Task: estimate the r2SCAN result for CsSbTeO6 (P312, No. 149).
Answer: cell volume per atom 18 Å3/atom

Q: What does r2SCAN give for SmAg3In2 (R3m, No. 160)?
A: The cell volume per atom is 22 Å3/atom.

Task: estimate the r2SCAN result for RbAuF6 (P4_2/mcm, No. 132).
Answer: cell volume per atom 18 Å3/atom

Task: estimate the r2SCAN result for CeCuSi2 (Cmcm).
Answer: cell volume per atom 18 Å3/atom

Q: What does PBE give for K2ZnO2 (I4/mmm)?
A: The cell volume per atom is 21 Å3/atom.

Task: estimate the r²SCAN+rVV10 result for ThIrBr (P4/nmm, No. 129).
Answer: cell volume per atom 25 Å3/atom

Task: estimate the PBE result for Tl2MnSnTe4 (I-42m, No. 121).
Answer: cell volume per atom 34 Å3/atom
Measurements on it find a volume of 31.72 Å³/atom (175 K, diffraction).

Q: What does r²SCAN+rVV10 give for Tl5Nb2S4Br9 (Immm, No. 71)?
A: The cell volume per atom is 29 Å3/atom.

Task: estimate the HSE06 result for ScTaO4 (scandium tantalate) (F-43m, No. 216).
Answer: cell volume per atom 28 Å3/atom

Task: estimate the r²SCAN+rVV10 result for LiHfPtTl (F-43m, No. 216).
Answer: cell volume per atom 17 Å3/atom

Task: estimate the HSE06 result for TlAu3S2 (P-3m1, No. 164).
Answer: cell volume per atom 28 Å3/atom

Q: What does PBE give for Ni2PdCl6 (P21/m)?
A: The cell volume per atom is 25 Å3/atom.

Q: What does PBE give for Tl3AsO4 (thallium(I) arsenate) (P6_3, No. 173)?
A: The cell volume per atom is 25 Å3/atom.

Task: estimate the r²SCAN+rVV10 result for Cs2ZnRu(CN)6 (Fm-3m, No. 225).
Answer: cell volume per atom 18 Å3/atom

Task: estimate the r2SCAN result for K3Cu2F7 (I4/mmm).
Answer: cell volume per atom 14 Å3/atom
As measured, K3Cu2F7 (I4/mmm) has a volume of 14.77 Å³/atom (diffraction).

Task: estimate the r²SCAN+U result for LiMn4O8 (P2/m, No. 10).
Answer: cell volume per atom 10 Å3/atom
Measurements on LiMn4O8 (P213) find a volume of 10.42 Å³/atom (293 K, diffraction).

Task: estimate the PBE result for TiVSb (P6_3/mmc, No. 194).
Answer: cell volume per atom 17 Å3/atom

Task: estimate the PBE result for AgBSe2 (I-42d).
Answer: cell volume per atom 19 Å3/atom

Q: What does r2SCAN give for LuVB4 (P6/mmm, No. 191)?
A: The cell volume per atom is 9 Å3/atom.

Task: estimate the r2SCAN result for Mn3Ru (Cmcm, No. 63).
Answer: cell volume per atom 14 Å3/atom

Q: What does r2SCAN give for Ti2FeNiSb2 (P-4m2, No. 115)?
A: The cell volume per atom is 17 Å3/atom.

Task: estimate the PBE0 result for rhombohedral potassium hexafluoroarsenate (R-3, No. 148).
Answer: cell volume per atom 15 Å3/atom
Measurements on it find a volume of 14.17 Å³/atom (291 K, diffraction).

Q: What does r2SCAN give for ordered TiSb0.5P0.5 (P6_3/mmc, No. 194)?
A: The cell volume per atom is 18 Å3/atom.

Q: What does PBE give for α-divanadium carbide?
A: The cell volume per atom is 11 Å3/atom.
As measured, it has a volume of 10.99 Å³/atom (diffraction).

Q: What does r2SCAN give for CuMnO(PO4) (C2/c)?
A: The cell volume per atom is 11 Å3/atom.

Task: estimate the PBE result for CaAlGeH (P3m1, No. 156).
Answer: cell volume per atom 18 Å3/atom

Q: What does r²SCAN+rVV10 give for Bi3O4Br (P4/mmm, No. 123)?
A: The cell volume per atom is 18 Å3/atom.
As measured, Bi3O4Br (Pnna) has a volume of 19.23 Å³/atom (diffraction).

Q: What does r²SCAN+rVV10 give for SnSi2S6 (Fdd2, No. 43)?
A: The cell volume per atom is 25 Å3/atom.

Task: estimate the r²SCAN+rVV10 result for Cs2AuICl6 (I4/mmm, No. 139).
Answer: cell volume per atom 34 Å3/atom

Q: What does r²SCAN+rVV10 give for ordered Cs0.75K0.25Cl (P4/mmm, No. 123)?
A: The cell volume per atom is 32 Å3/atom.

Q: What does HSE06 give for TiS3 (titanium trisulfide) (P2_1/m, No. 11)?
A: The cell volume per atom is 20 Å3/atom.
In experiments on TiS3 (P21/m), the volume is 18.12 Å³/atom (293 K, diffraction).

Task: estimate the r²SCAN+U result for CsCrF3 (P4/mmm).
Answer: cell volume per atom 16 Å3/atom